{"formula": "spinel CdIn2O4", "sg": "No. 227", "case": "neutral titanium interstitial (Ti_{i}), supercell of 28 atoms", "xc": "PBEsol", "maximum change in position of a host atom [angstrom]": 3.031}
{"formula": "tetragonal Cr2FeGaN", "sg": "No. 123", "case": "neutral vacant iron site (Va_{Fe}), supercell of 30 atoms", "xc": "r2SCAN+rVV10", "N(E) within ~0.4 eV of EF [states/eV per atom]": 0.626, "spin polarization near EF [%]": -3.69, "net spin magnetisation per cell [Bohr magnetons]": 40.39, "maximum spin magnetic moment on a single atom [Bohr magnetons]": 2.414}
{"formula": "V2Te3", "sg": "R-3c", "case": "neutral V-on-Te antisite, 30-atom cell", "xc": "PBEsol", "average outward movement of the atoms coordinating the defect site [angstrom]": -0.282, "maximum change in position of a host atom [angstrom]": 0.500}
{"formula": "HgZn2S3", "sg": "R3m", "case": "(11-20) surface, 5.8 Å film", "xc": "HSEsol", "calculated minimum direct band gap [eV]": 2.908}
{"formula": "stannite-type Cu2CdSnTe4", "case": "lead-for-cadmium substitution (Pb_{Cd}), substituted fraction x = 1/4", "xc": "HSE06", "calculated widest gap in the density of states around EF [eV]": 0.261, "calculated energy of the lowest unoccupied state relative to the highest occupied state [eV]": 0.245, "net spin magnetisation per cell [Bohr magnetons]": 0.000, "maximum spin magnetic moment on a single atom [Bohr magnetons]": 0.000}
{"formula": "Ta3Nb5P8", "sg": "P1", "case": "neutral Nb-on-Ta antisite (site 2 of 2), 32-atom cell", "xc": "HSE06", "calculated energy of the lowest unoccupied state relative to the highest occupied state [eV]": 0.064}
{"formula": "Rb2PdF3Br", "sg": "Amm2", "case": "(110) surface, 5.4 Å film", "xc": "r2SCAN+rVV10", "remark": "doubtful: the cells may differ in a second way, such as a distortion that only some of them made, so their differences needn't come from the stated change", "electron affinity [eV]": 3.4}
{"formula": "Cu6Se3SCl4", "sg": "R3", "xc": "MACE-MPA-0 (machine-learned potential)", "isotropic aggregate VS [km/s]": 1.262, "Debye temperature (elastic) [K]": 150.3}
{"formula": "ilmenite-type CaSnO3", "case": "tellurium-for-tin substitution (Te_{Sn}), substituted fraction x = 1/6", "xc": "HISS", "calculated widest gap in the density of states around EF [eV]": 3.354, "calculated energy of the lowest unoccupied state relative to the highest occupied state [eV]": 3.354, "observed": "undoped CaSnO3 (R-3): band gap 4.4 eV (powder, optical absorption)"}
{"formula": "Ir9FeSn8", "sg": "C2/m", "case": "close pair", "xc": "MACE-MPA-0 (machine-learned potential)", "defect–defect interaction energy (negative if attractive) [eV]": -0.264}
{"formula": "monoclinic RbNa4I5", "sg": "No. 12", "case": "(110)-oriented surface, slab thickness = 8.8 Å", "xc": "HSE06", "electron affinity [eV]": 2.1}
{"formula": "BaRh2In", "case": "(10-10) film, about 12 Å thick (on the ordered crystal's own axes), with Cu for the outermost Rh", "xc": "HSE06", "N(E) within ~0.2 eV of EF [states/eV per atom]": 0.648}
{"formula": "tetragonal MgZr2Sn", "sg": "No. 139", "case": "neutral magnesium on the tin site (Mg_{Sn}), supercell of 36 atoms", "xc": "HSE06", "N(E) within ~0.4 eV of EF [states/eV per atom]": 0.578}
{"formula": "monoclinic InGa2TeSe2", "sg": "No. 8", "case": "atomically thin sheet, 1 layer thick", "xc": "PBEsol+D3(BJ)", "calculated minimum direct band gap [eV]": 1.204}
{"formula": "tetragonal Fe6GaGe", "sg": "No. 123", "case": "lead-for-germanium substitution (Pb_{Ge}), substituted fraction x = 1/4", "xc": "r2SCAN", "unit-cell parameter a [angstrom]": 3.684, "lattice parameter c [angstrom]": 7.346, "⟨dNN⟩ (dopant site, 12-fold coordination) [angstrom]": 2.679, "ΔV/V (per-atom volumes) [%]": 2.720}
{"formula": "rhombohedral Cs4Na4Tl4BiSb3", "sg": "No. 160", "xc": "PBEsol+D3(BJ)", "remark": "doubtful: it includes the strain energy of another functional's geometry", "mixing energy relative to CsNaTlBi and CsNaTlSb in the R3m structure [meV/atom]": 0.330}
{"formula": "CaNiSi2", "sg": "P63/mmc", "case": "(11-20) surface, 9.6 Å film", "xc": "HSE06", "work function [eV]": 4.0}
{"formula": "rhombohedral CsBr3", "sg": "No. 166", "case": "(11-20)-oriented surface, slab thickness = 16.0 Å", "xc": "r2SCAN", "calculated minimum direct band gap [eV]": 2.225}
{"formula": "orthorhombic Mo3Ag", "sg": "No. 65", "case": "(010)-oriented surface, slab thickness = 8.7 Å", "xc": "r2SCAN+rVV10", "work function [eV]": 4.6}
{"formula": "trigonal Mo3SnS5Se3", "sg": "No. 156", "case": "neutral tin on the sulfur site (Sn_{S}) (site 1 of 5), 36-atom supercell, elemental reference states", "xc": "HSE06+D3(BJ)", "remark": "doubtful: it includes the strain energy of another functional's geometry", "E_f [eV]": 2.9}
{"formula": "orthorhombic Li3RhH4", "sg": "No. 63", "case": "neutral vacant hydrogen site (Va_{H}) (site 2 of 2), supercell of 48 atoms", "xc": "PBEsol+DMFT", "maximum long-time d-shell magnetic moment in the paramagnetic phase [Bohr magnetons]": 0.227, "max. d-shell μ_inst [Bohr magnetons]": 0.973}
{"formula": "TiIrSi", "sg": "Pnma", "case": "neutral Ir-on-Si antisite, 24-atom cell, from the pure elements", "xc": "HSE06", "remark": "doubtful: it includes the strain energy of another functional's geometry", "E_f [eV]": 2.2}
{"formula": "ZrNiB4", "sg": "Cmmm", "xc": "r2SCAN", "V/N [A^3/atom]": 9}
{"formula": "TaNbSe8ICl", "sg": "P1", "xc": "r2SCAN+D3(BJ)", "density ρ [g/cm3]": 5.779, "mean NN distance [angstrom]": 2.543, "unit-cell parameter a [angstrom]": 6.577, "b-axis length [angstrom]": 7.173, "lattice parameter c [angstrom]": 7.484, "avg. distance from Ta to its 8 NNs [angstrom]": 2.645}